Simulation summary

r2SCAN+rVV10 run on triclinic Br₂Cl₅ScZr₂ (#1) finished: volume = 25.5 Å3/atom
DFT-r2SCAN run on cubic barium chromium tantalum oxide (Ba₂CrTaO₆) (#225) finished: volume = 13.1 Å3/atom
r2SCAN+rVV10 run on monoclinic potassium arsenate monobasic (#9) finished: volume = 12.7 Å3/atom
r2SCAN+rVV10 run on NiO2 (P63mc) finished: volume = 9.6 Å3/atom
DFT-r2SCAN run on tetragonal magnesium cobalt selenide (MgCoSe₂) (#115) finished: volume = 23.8 Å3/atom
DFT-r2SCAN run on SrPd2Ga2 (I4/mmm) finished: volume = 20.2 Å3/atom
DFT-PBE run on cubic zirconium iron antimonide (Zr₆FeSb) (#225) finished: volume = 21.1 Å3/atom
DFT-r2SCAN run on orthorhombic zirconium tantalum silicide (ZrTa₂Si₆) (#21) finished: volume = 15.1 Å3/atom
DFT-r2SCAN run on tetragonal barium manganese zinc phosphide (BaMnZnP₂) (#129) finished: volume = 21.3 Å3/atom
r2SCAN+rVV10 run on triclinic ClPdSe (#2) finished: volume = 21.8 Å3/atom
r2SCAN+rVV10 run on cubic cobalt manganese selenide (Co₂MnSe₄) (#227) finished: volume = 18.6 Å3/atom
DFT-r2SCAN run on orthorhombic ytterbium osmium silicide (YbOsSi₂) (#63) finished: volume = 17.8 Å3/atom
DFT-r2SCAN run on orthorhombic manganese iron boride (MnFe₃B₂) (#42) finished: volume = 9.3 Å3/atom
r2SCAN+rVV10 run on tetragonal BaPo₂ (#140) finished: volume = 41.5 Å3/atom
DFT-r2SCAN run on LuSc2Pt4In (R-3m) finished: volume = 18.2 Å3/atom
r2SCAN+rVV10 run on Rb5Au3O2 (Pbam) finished: volume = 28.9 Å3/atom; vs measured: volume = 29.92 Å³/atom (diffraction)
DFT-PBE run on rhombohedral barium niobium sulfide (BaNb₆S₈) (#148) finished: volume = 20.8 Å3/atom
DFT (LDA) run on Th4Pa3Ru3 (P63mc) finished: volume = 23.8 Å3/atom
r2SCAN+U run on tetragonal vanadium rhenium fluoride (VReF₆) (#83) finished: volume = 15.3 Å3/atom
DFT-r2SCAN run on tetragonal lanthanum niobium oxide (LaNb₄O₆) (#123) finished: volume = 12.7 Å3/atom
DFT-r2SCAN run on monoclinic nickel rhodium hydride (Ni₇Rh₄H₄) (#12) finished: volume = 9.4 Å3/atom
DFT-r2SCAN run on orthorhombic potassium palladium sulfide (K₂PdS₂) (#71) finished: volume = 24.3 Å3/atom
DFT-PBE run on orthorhombic potassium palladium selenide (K₂PdSe₂) (#71) finished: volume = 28.1 Å3/atom
DFT-r2SCAN run on hexagonal Pd-Bi compound PdBi (#194) finished: volume = 22.6 Å3/atom; vs measured: volume = 22.04 Å³/atom (diffraction)